DFT results

Crystal	Symmetry	Method	Result	experimental value
Bi2Ga4O9	Pbam	HSE06	calculated lowest direct bandgap 4.28 eV	band gap 2.75 eV (powder)
orthorhombic antiperovskite Ca3GeO	Pnma	HSE06	calculated band gap Eg 0.68 eV	Ca3GeO (Imma): band gap 0.8 eV (powder, diffuse reflectance)
Y4Al4O11	P1	HSE06	calculated band gap Eg 2.77 eV	-
Ti3GeN	Cmcm	r²SCAN	lowest principal resistivity ρ_min at 300 K (phonon scattering only) 16.15 uOhm cm	-